crystal & symmetry & case & method & remark & result & measured \\
\hline
monoclinic AlCrSe$_{3}$ & P2$_{1}$/m, #11 & freestanding sheet, 1-layer slab & rVV10 & - & cleavage energy E$_{cl}$ 0.31 J/m2 & - \\
orthorhombic GaMnMg$_{2}$N$_{4}$ & Pmn2$_{1}$, #31 & - & r2SCAN & - & cell parameter a 6.372 Å; lattice parameter b 5.700 Å; unit cell dimension c 5.140 Å & - \\
orthorhombic RuTi$_{2}$(010) slab & Cmcm, #63 & d$_{slab}$ = 13.2 Å & BEEF-vdW & - & work function φ 4.53 eV & - \\
tetragonal Sn$_{4}$In$_{2}$PdSr$_{2}$ & I4/mmm, #139 & - & SevenNet-l3i5 (machine-learned potential) & without LO-TO splitting & ω$_{max}$(Γ) 185 cm^-1 & - \\
monoclinic Cu$_{4}$Au$_{2}$Pt$_{3}$(100) slab & C2/m, #12 & d$_{slab}$ = 8.0 Å & HSE06 & doubtful: it includes the strain energy of another functional's geometry & surface energy σ 1.58 J/m2 & - \\
AuCu3-type Pb$_{3}$U & Pm$\bar{3}$m, #221 & - & PBEsol & not the ground state & mean density of states in a window of roughly ±0.2 eV centred on E$_{F}$ 2.602 states/eV per atom; mean Fermi velocity ⟨v$_{F}$⟩ 1.399 10⁵ m/s; degree of spin polarisation around E$_{F}$ 69.41 %; largest atomic spin magnetic moment 2.328 Bohr magnetons & ordered moment 1.7 μB (polycrystal, for U, 4.2 K, powder neutron diffraction) \\
monoclinic Zr$_{3}$HfMg$_{2}$N$_{6}$(010) slab & C2/m, #12 & d$_{slab}$ = 14.3 Å & PBEsol & - & mean density of states in a window of roughly ±0.2 eV centred on E$_{F}$ 0.306 states/eV per atom & - \\
trigonal Y$_{3}$Se$_{2}$ & P$\bar{3}$m1, #164 & sulfur-on-selenium substitution, substituted fraction x = 1/14 & PBEsol & - & substitution energy -0.56 eV & - \\
TiWO$_{4}$ & - & (110) thin film, ~7 Å thick ({100} of the parent tetragonal lattice) & PBEsol & - & work function φ 4.78 eV & - \\
shcherbinaite (vanadium pentoxide) & - & zinc-on-vanadium substitution, substituted fraction x = 1/8 & LDA+U & - & total spin moment per cell 2.909 Bohr magnetons; largest atomic spin magnetic moment 1.645 Bohr magnetons & - \\
tetragonal Ti$_{3}$NbHfC$_{5}$(110) slab & I4mm, #107 & d$_{slab}$ = 4.4 Å & r2SCAN+D3(BJ)-ATM+SOC & - & mean density of states in a window of roughly ±0.2 eV centred on E$_{F}$ 0.254 states/eV per atom & - \\
CoCu & P4/nmm & - & PBEsol & - & cell parameter a 3.561 Å; unit cell dimension c 6.872 Å; density 9.335 g/cm^3; mean nearest-neighbour distance 2.434 Å; min. internuclear distance 2.393 Å & - \\
hexagonal perovskite Ta$_{4}$Ba$_{5}$O$_{15}$ & - & rhenium-on-tantalum substitution (3-fold site), substituted fraction x = 1/4 & MVS & - & total spin moment per cell 2.011 Bohr magnetons; largest atomic spin magnetic moment 1.396 Bohr magnetons & - \\
monoclinic strontium tungstate (SrWO$_{4}$) & C2/c, #15 & gallium-on-tungsten substitution, substituted fraction x = 1/4 & AM05 & - & total spin moment per cell 3 Bohr magnetons; largest atomic spin magnetic moment 0.713 Bohr magnetons & - \\
tetragonal ZnRuZr$_{2}$(110) slab & P4/mmm, #123 & d$_{slab}$ = 11.5 Å & TASK & - & work function φ 3.74 eV & - \\
rhombohedral AlGa$_{4}$N$_{2}$P$_{3}$ & R3m, #160 & lead-on-gallium substitution (site 3 of 4), substituted fraction x = 1/12 & r2SCAN+SOC & doubtful: it includes the strain energy of another functional's geometry & substitution energy 1.22 eV & - \\
Sn3Si5C6Ge2 & P1 & Al substituting for Si (site 5 of 5), 1 in 10 & LDA & doubtful: it includes the strain energy of another functional's geometry & substitution energy -1.02 eV & - \\
hexagonal cesium hydride (CsH) & P$\bar{6}$m2, #187 & rubidium-on-cesium substitution, substituted fraction x = 1/18 & r2SCAN & - & calculated widest band gap in the vicinity of the Fermi level 3.117 eV; calculated electronic gap between occupied and empty levels 3.117 eV & CsH (Fm-3m): band gap 4.4 eV (at zero pressure) \\
cubic FeCaSrBaO$_{6}$ & F$\bar{4}$3m, #216 & magnesium-on-calcium substitution, substituted fraction x = 1/4 & r2SCAN & - & cell parameter a 8.078 Å; average distance from the dopant site to its 6 nearest neighbors 2.126 Å; per-atom volume change ΔV/V$_{0}$ -2.271 % & - \\
orthorhombic Pd$_{4}$SrSi & Pmma, #51 & neutral silicon vacancy, 24-atom cell, chemical potentials of the pure elements & OFR2 & doubtful: it includes the strain energy of another functional's geometry & formation enthalpy 2.69 eV & - \\
tetragonal Be$_{2}$SeTe(110) slab & I$\bar{4}$2d, #122 & d$_{slab}$ = 9.5 Å & HSE03 & - & calculated band gap E$_{g}$ 2.43 eV & - \\
GeSi6C & Pmm2 & neutral C vacancy, 32-atom cell, from the pure elements & HSE06 & doubtful: it includes the strain energy of another functional's geometry & formation enthalpy 0.83 eV & - \\
tetragonal NbBaAs & P4/nmm, #129 & neutral arsenic vacancy, periodic cell with 48 atoms & r2SCAN & - & mean outward relaxation of the nearest neighbours around the defect -0.032 Å; largest host-atom relaxation distance 0.039 Å & - \\
tetragonal CuMoTiHf & P4mm, #99 & neutral molybdenum vacancy, 32-atom cell, chemical potentials of the pure elements & HSE06 & doubtful: it includes the strain energy of another functional's geometry & formation enthalpy 2.08 eV & - \\